Calculated properties

Calculations on NbCu2Pt in P4/mmm (lattice fixed to that of NbRu2Pt) with GGA-PBEsol yield a calculated band gap of 0.00 eV.
With GGA-PBEsol, we obtain for GaInAsSb in Pmm2 (remark: without LO-TO splitting) a highest zone-center phonon of 221 cm⁻¹.
Calculations on Nb2Mo4IrGa in Pm with TPSS (remark: doubtful: it includes the strain energy of another functional's geometry) yield a formation energy of -0.20 eV per atom.
Calculations on Ta2Nb2AsSb3 in Pmm2 with r²SCAN yield a formation energy of -0.23 eV per atom.
Calculations on TlTaF6 in R-3 with GGA-PBEsol yield a shear modulus (Hill average) of 4.01 GPa, a Young's modulus (Hill average) of 10.93 GPa, an elastic constant C11 of 18.94 GPa, an elastic constant C12 of 8.01 GPa and an elastic constant C13 of 12.52 GPa.
With r²SCAN, we obtain for TiW2Sb in P42/mmc a phonon-limited resistivity at 300 K of 30.3 μΩ cm.
With GGA-PBEsol, we obtain for LaScGa2 in Fm-3m (remark: without LO-TO splitting) a highest zone-center phonon of 170 cm⁻¹.
Calculations on chalcopyrite CdGeP2 (under uniaxial strain of -0.5% in the [001] direction) with r²SCAN yield a volume of 22.4 Å³ per atom. Experimentally, unstrained CdGeP2 (I-42d) has a volume of 22.15 Å³/atom (diffraction).
Calculations on MoW3O12 in Pm (+1.6% (001) biaxial strain, out-of-plane dimension fixed) with r²SCAN yield an energy relative to the unstrained cell of 8.196 meV/atom and a mean in-plane stress, positive in tension of 5.601 GPa.
Calculations on La2CoGaSb in P4/mmm with HSE (remark: doubtful: it includes the strain energy of another functional's geometry) yield a formation energy of -0.66 eV per atom.
Calculations on Te in Pm-3m (at p = 4.5 GPa) with HSE yield a density of states within about 0.2 eV of the Fermi level of 0.471 states/eV per atom and a mean Fermi velocity of 18.00 10⁵ m/s.
Calculations on TaMo2N in Cmmm with AM05 yield a calculated band gap of 0.00 eV.